DFT results

HfO2PbS [P4/mmm, tetragonal], under an applied pressure of 15 GPa by PBE -> lattice constant a 4.031 Å, lattice constant c 4.931 Å, density 9.322 g/cm³, mean distance to the nearest neighbour 2.272 Å, shortest distance from S to its first shell of neighbours 2.465 Å, longest distance from S to its first shell of neighbours 2.850 Å
CdN2O10V2 [Fdd2, orthorhombic] by PBE+U -> lattice constant a 11.48 Å, lattice constant b 15.03 Å, lattice constant c 7.083 Å
Hf2TiVN4 [P2/m], -2.4% biaxial strain in the (001) plane by PBE -> lattice constant a 5.191 Å, lattice constant b 3.056 Å, lattice constant c 5.487 Å, density 10.33 g/cm³, mean distance to the nearest neighbour 2.160 Å, shortest distance from Hf to its first shell of neighbours 2.199 Å
γ-indium monoselenide [R3m, rhombohedral], +1% equibiaxial strain in (0001) by PBE+D3(BJ) -> lattice constant a 4.079 Å, lattice constant c 24.71 Å, density 5.422 g/cm³, mean distance to the nearest neighbour 2.671 Å, shortest distance from In to its first shell of neighbours 2.671 Å, longest distance from In to its first shell of neighbours 2.796 Å [expt.: unstrained InSe (rhombohedral, R3m): density = 5.59 g/cm³; unstrained InSe (γ-3R, R3m): a = 4, c = 24.946 Å (single crystal)]
Mo3Se2Te6W [P-6m2, hexagonal] by rev-vdW-DF2 -> lattice constant a 3.476 Å, lattice constant c 27.63 Å, density 8.012 g/cm³, mean distance to the nearest neighbour 2.674 Å, shortest distance from Se to its first shell of neighbours 2.571 Å, longest distance from Se to its first shell of neighbours 2.571 Å
AlB7N8 [Cm, monoclinic], +3% equibiaxial strain in (001) by PBE -> lattice constant a 11.88 Å, lattice constant b 2.707 Å, lattice constant c 8.802 Å, density 3.263 g/cm³, mean distance to the nearest neighbour 1.587 Å, shortest distance from Al to its first shell of neighbours 1.802 Å
HfO9Pb3Sn2 [P4/mmm, tetragonal], under an applied pressure of 10 GPa by PBE -> lattice constant a 4.065 Å, lattice constant c 12.12 Å, density 9.795 g/cm³, mean distance to the nearest neighbour 2.190 Å, shortest distance from Sn to its first shell of neighbours 2.010 Å, longest distance from Sn to its first shell of neighbours 2.032 Å
Ru4Ge3Si [R3] by PBEsol -> lattice constant a 6.811 Å, lattice constant c 8.244 Å, density 9.780 g/cm³, mean distance to the nearest neighbour 2.427 Å
CoMo2Ru3 [Cm, monoclinic], uniaxial strain ε = +2.4% along [010] by PBE -> lattice constant a 9.744 Å, lattice constant b 2.810 Å, lattice constant c 6.357 Å, density 10.91 g/cm³, mean distance to the nearest neighbour 2.627 Å, shortest distance from Co to its first shell of neighbours 2.614 Å
NbMo [Cmmm] by PBE -> lattice constant a 3.228 Å, lattice constant b 4.601 Å, lattice constant c 4.525 Å, density 9.331 g/cm³, mean distance to the nearest neighbour 2.779 Å
wurtzite indium phosphide, uniaxial strain ε = +1.5% along [0001] by PBE -> lattice constant a 4.191 Å, lattice constant c 6.999 Å, density 4.549 g/cm³, mean distance to the nearest neighbour 2.580 Å, shortest distance from P to its first shell of neighbours 2.580 Å, longest distance from P to its first shell of neighbours 2.604 Å [expt.: InP (P63mc): a = 4.142, c = 6.801 Å (nanostructure, X-ray diffraction); unstrained InP (F-43m): density = 4.79 g/cm³ (theoretical density)]
Fe2MnNi9 [P4/mmm, tetragonal] by PBEsol -> lattice constant a 3.496 Å, lattice constant c 10.49 Å, density 9.004 g/cm³, mean distance to the nearest neighbour 2.457 Å, shortest distance from Mn to its first shell of neighbours 2.472 Å, longest distance from Mn to its first shell of neighbours 2.495 Å
Fe9Ge9SiSm3 [Cm, monoclinic] by PBE -> lattice constant a 18.38 Å, lattice constant b 5.234 Å, lattice constant c 7.807 Å, β of the conventional cell 115.1 °
InO3Sc [R3c, rhombohedral], -2.4% equibiaxial strain in (0001) by PBEsol -> lattice constant a 5.270 Å, lattice constant c 14.78 Å, density 5.822 g/cm³, mean distance to the nearest neighbour 2.048 Å, shortest distance from Sc to its first shell of neighbours 2.034 Å, longest distance from Sc to its first shell of neighbours 2.176 Å
AsGaInP [P3m1, trigonal], uniaxial strain ε = +1.5% along [0001] by PBEsol -> lattice constant a 4.056 Å, lattice constant c 6.805 Å, density 4.974 g/cm³, mean distance to the nearest neighbour 2.441 Å, shortest distance from P to its first shell of neighbours 2.379 Å, longest distance from P to its first shell of neighbours 2.523 Å
Ge2NiPd [P21/c, monoclinic], -1.5% equibiaxial strain in (001) by PBE -> lattice constant a 6.948 Å, lattice constant b 5.522 Å, lattice constant c 7.070 Å, density 8.545 g/cm³, mean distance to the nearest neighbour 2.422 Å, shortest distance from Ni to its first shell of neighbours 2.387 Å
Ag2HfMoF12 [Cmmm], at 6 GPa by rev-vdW-DF2 -> lattice constant a 7.006 Å, lattice constant c 8.935 Å, density 5.639 g/cm³, mean distance to the nearest neighbour 1.956 Å, shortest distance from Ag to its first shell of neighbours 2.208 Å, longest distance from Ag to its first shell of neighbours 2.208 Å
HfPtS4 [P2/m], +1.6% biaxial strain in the (100) plane by PBE+D3(BJ) -> lattice constant a 5.554 Å, lattice constant b 3.647 Å, lattice constant c 5.956 Å, density 6.913 g/cm³, mean distance to the nearest neighbour 2.448 Å, shortest distance from Pt to its first shell of neighbours 2.423 Å
CuAu-ordered GaAlAs2 [P-4m2] by PBEsol -> lattice constant a 4.013 Å, lattice constant c 5.663 Å, density 4.489 g/cm³, mean distance to the nearest neighbour 2.455 Å
C2HfTa [Cm, monoclinic], -1% equibiaxial strain in (001) by r²SCAN -> lattice constant a 10.07 Å, lattice constant b 4.487 Å, lattice constant c 6.456 Å, density 13.80 g/cm³, mean distance to the nearest neighbour 2.242 Å, shortest distance from Hf to its first shell of neighbours 2.244 Å [expt.: unstrained Ta0.5Hf0.5C (alloy, rock salt, Fm-3m): density = 13.6 g/cm³ (X-ray diffraction)]
3R-MoSe2 [R3m], -0.75% biaxial strain in the (0001) plane by PBE+D3(BJ) -> lattice constant a 3.259 Å, lattice constant c 19.07 Å, density 7.210 g/cm³, mean distance to the nearest neighbour 2.523 Å, shortest distance from Se to its first shell of neighbours 2.523 Å, longest distance from Se to its first shell of neighbours 2.524 Å [expt.: unstrained MoSe2 (2H, P63/mmc): density = 6.9 g/cm³; unstrained MoSe2 (3-layer polytype, R3m): a = 3.292, c = 19.392 Å (powder)]
Hf2S2SeTe [Pm] by PBE+D3(BJ) -> lattice constant a 6.240 Å, lattice constant b 3.573 Å, lattice constant c 12.97 Å, density 7.212 g/cm³, mean distance to the nearest neighbour 2.593 Å, β of the conventional cell 91.40 °
ReSe4W [P-6m2, hexagonal] by PBE+D3(BJ) -> lattice constant a 3.278 Å, lattice constant c 12.66 Å, density 9.664 g/cm³, mean distance to the nearest neighbour 2.530 Å, shortest distance from W to its first shell of neighbours 2.537 Å, longest distance from W to its first shell of neighbours 2.537 Å
CTb4V2 [Fd-3m, cubic] by PBE -> lattice constant a 13.66 Å
KIr4O8 [I4/m] by PBE -> lattice constant a 10.08 Å, lattice constant c 3.213 Å, density 9.520 g/cm³, mean distance to the nearest neighbour 2.078 Å, shortest distance from Ir to its first shell of neighbours 1.971 Å, longest distance from Ir to its first shell of neighbours 2.082 Å [expt.: a = 10.049, c = 3.15 Å (110 K, diffraction)]
Hf3MoN6WZr [R3, rhombohedral] by r²SCAN -> lattice constant a 5.216 Å, lattice constant c 17.34 Å, density 12.08 g/cm³, mean distance to the nearest neighbour 2.230 Å, shortest distance from W to its first shell of neighbours 2.199 Å, longest distance from W to its first shell of neighbours 2.243 Å
GeSSe [P-3m1, trigonal], +0.75% equibiaxial strain in (0001) by PBE+D3(BJ) -> lattice constant a 3.523 Å, lattice constant c 11.65 Å, density 4.870 g/cm³, mean distance to the nearest neighbour 2.501 Å, shortest distance from Se to its first shell of neighbours 2.549 Å, longest distance from Se to its first shell of neighbours 2.549 Å [expt.: unstrained GeSSe (α): density = 4 g/cm³]
filled skutterudite CeP12Ru4, under an applied pressure of 4 GPa by LDA -> lattice constant a 7.915 Å, density 6.135 g/cm³, mean distance to the nearest neighbour 2.335 Å, shortest distance from Ru to its first shell of neighbours 2.304 Å, longest distance from Ru to its first shell of neighbours 2.304 Å, change in volume -2.018 % [expt.: CeP12Ru4 (filled skutterudite, Im-3) at ambient pressure: a = 8.038 Å]
F7Mn2Rb [Cmmm, orthorhombic] by PBE+U -> lattice constant a 6.294 Å, lattice constant b 12.45 Å, lattice constant c 3.874 Å
Mo7N8W [P3m1, trigonal] by PBEsol -> lattice constant a 5.690 Å, lattice constant c 5.631 Å, density 10.18 g/cm³, mean distance to the nearest neighbour 2.134 Å
Li2MnSiO4 (lithium manganese silicate) [Fmm2, orthorhombic], -1% equibiaxial strain in (100) by PBEsol -> lattice constant a 6.286 Å, lattice constant b 6.186 Å, lattice constant c 8.415 Å, density 3.266 g/cm³, mean distance to the nearest neighbour 1.769 Å, shortest distance from O to its first shell of neighbours 1.649 Å
C4Hf5Mo [P-3m1, trigonal], under an applied pressure of 8 GPa by PBEsol -> lattice constant a 3.179 Å, lattice constant c 15.69 Å, density 12.54 g/cm³, mean distance to the nearest neighbour 2.181 Å, shortest distance from C to its first shell of neighbours 2.158 Å, longest distance from C to its first shell of neighbours 2.289 Å